Computed values

With r²SCAN+rVV10, we obtain for zinc-blende CuH (non-spin-polarized) an average volume per atom of 7.8 Å³/atom. Measurements on CuH (P63mc) find a volume of 8.36 Å³/atom (diffraction). Calculations on ordered CaCd1.5Zn0.5 in P6_3/mmc, #194 with r²SCAN yield an average volume per atom of 23.6 Å³/atom. Calculations on NaCo2O4H in P-3m1, #164 with r²SCAN yield an average volume per atom of 8.4 Å³/atom. Calculations on LiMgAlF6 (lithium magnesium aluminum fluoride) in P2, #3 with r²SCAN yield an average volume per atom of 9.7 Å³/atom.